Within HSE06, PdAuIn2 (space group P-3m1) is found to have a volume of 21.5 Å³ per atom.
Within HSE06, Pb2GeSi5 (space group P3m1) is found to have a volume of 24.8 Å³ per atom.
CGe2Si5 (space group I-42m) was studied in HISS, where its volume equals 17.4 Å³ per atom.
Within rev-vdW-DF2, NbS (space group P-6m2) (-2% biaxial strain in the (10-10) plane) is found to have a volume of 15.4 Å³ per atom. In experiments on unstrained NbS (P-6m2), the volume is 15.55 Å³/atom (diffraction).
InZn2Sn (space group Fm-3m) was studied in r2SCAN, where its volume equals 21.1 Å³ per atom.
Within PBEsol, Yb2ScInO (space group P4/mmm) is found to have a volume of 19.6 Å³ per atom.
Within optB88-vdW, Si7C (space group P-4m2) ((001) plane strained biaxially by +1%) is found to have a volume of 18.3 Å³ per atom.
MgZn2WN4 (space group I-42m) was studied in r2SCAN, where its volume equals 12.4 Å³ per atom.
Mg2Zn3Se3TeS (space group Cm) was studied in MACE-MPA-0+D3(BJ) (machine-learned potential), where its volume equals 24.4 Å³ per atom.
Within LDA, HfGe (space group P63/mmc) is found to have a volume of 18.8 Å³ per atom.
W3Ta (space group P4/mmm) was studied in TM, where its volume equals 16.3 Å³ per atom.
Within LDA, TiAl3-type Pd3In ((110) plane strained biaxially by +1%) is found to have a volume of 15.4 Å³ per atom.